{"compound": "MnCoNiGa", "space_group": "F-43m", "method": "r2SCAN", "spontaneous magnetization [T]": 1.25, "spin polarization at the Fermi level [%]": 66, "experimental value": "saturation moment per atom = 1.117 μB (5 K, SQUID magnetometry)"}
{"compound": "Hf4Bi3Te", "space_group": "Pmmn", "method": "r²SCAN+rVV10", "Hf–Te nearest-neighbor distance [Å]": 2.92, "Hf–Bi nearest-neighbor distance [Å]": 2.98}
{"compound": "AgZn2GaAl", "space_group": "P21/m", "method": "r2SCAN", "mean atoms-in-molecules (AIM) basin volume for Ag [Å3]": 20.8, "mean atoms-in-molecules (AIM) basin volume for Zn [Å3]": 15.3, "mean atoms-in-molecules (AIM) basin volume for Ga [Å3]": 20.7, "mean atoms-in-molecules (AIM) basin volume for Al [Å3]": 12.5}
{"compound": "Mg2Ni2Ge", "space_group": "Immm", "method": "r2SCAN", "intraband plasma frequency [eV]": 5.47, "r.m.s. Fermi speed [×10⁵ m/s]": 7.29, "product of resistivity and mean free path [×10⁻¹⁶ Ω m²]": 12.7, "min. plasma freq. [eV]": 3.25, "largest principal value of ωp [eV]": 8.02, "product of bulk resistivity and mean free path (ρ0λ) along the optimal axis [×10⁻¹⁶ Ω m²]": 6.30}